BaVS3 (Cmcm): theory against experiment

Volume. Calculations give 23.82 Å³/atom with r²SCAN+U+rVV10 and 23.69 Å³/atom with r²SCAN+rVV10. Experiment gives 21.73 Å³/atom (diffraction).